Compound & Space group & lab value & Method & V/N [Å^3/atom] \\
\hline
cubic perovskite YAlO3 & Pm-3m & YAlO3 (P63/mmc): volume = 12.34 Å³/atom (diffraction) & r2SCAN+D3(BJ)-ATM & 9.9 \\
NaLaZnCd3P4 & Pm & - & DFT-PBEsol & 21.6 \\
Mg8SiGe3 & Pm-3m & - & DFT-r2SCAN & 21.4 \\
Zn4CdSSe2Te2 & Cm & - & PET-OMat-S (machine-learned potential) & 26.4 \\
Ca$_4$AsSbO & I4mm & - & SevenNet-0+D3(BJ) (machine-learned potential) & 23.5 \\
Ta$_2$WRu & P4/mmm & - & MACE-MPA-0 (machine-learned potential) & 16.5 \\
NaBaBi & P-62m & volume = 36.16 Å³/atom (diffraction) & DFT-PBEsol & 35.8 \\
Cu2SeSO8 & Amm2 & - & MACE-MPA-0 (machine-learned potential) & 12.5 \\
ordered Sn$_{0.5}$Si$_{0.5}$C & P$\bar{4}$m2 & - & DFT-PBEsol & 12.9 \\
CsCuCl$_2$Br & Cmcm & - & DFT-PBEsol & 27.0 \\
rocksalt lanthanum phosphide & - & volume = 27.34 Å³/atom (diffraction) & DFT-PBE & 27.7 \\
tetragonal BaO2 & I4/mmm & volume = 16.33 Å³/atom (diffraction) & r2SCAN+rVV10 & 16.7 \\
BiSb$_3$S$_2$Te$_4$ & Cm & - & PET-OMAD-S (machine-learned potential) & 29.5 \\
Ba$_2$MnSnO$_6$ & P$\bar{3}$m1 & - & DFT-PBE & 15.8 \\
Ba$_2$TiSnO$_6$ & Fm$\bar{3}$m & - & revPBE & 14.2 \\
rutile germanium dioxide & P4$_2$/mnm & volume = 9.23 Å³/atom (diffraction) & SevenNet-l3i5+D3(BJ) (machine-learned potential) & 9.6 \\
Hg$_2$AsI & R3m & - & DFT-PBEsol & 33.4 \\
TaNbW$_2$S$_8$ & Cmm2 & - & PET-MAD-S 1.6 (machine-learned potential) & 19.4 \\
CuAl$_4$ & Immm & - & DFT (LDA) & 14.5 \\
Pt2Ga3 & P-3m1 & volume = 15.95 Å³/atom (diffraction) & MACE-MPA-0 (machine-learned potential) & 16.7 \\
PdAu & R$\bar{3}$m & - & DFT-PBEsol & 15.7 \\
In$_2$S$_2$Te & C2 & - & PET-OMat-S (machine-learned potential) & 26.4 \\
FeB-type titanium monosilicide & Pnma & - & DFT-r2SCAN & 14.7 \\
ordered Al$_{0.5}$Ga$_{0.5}$Sb & P$\bar{4}$m2 & - & PBE+D4 & 28.9 \\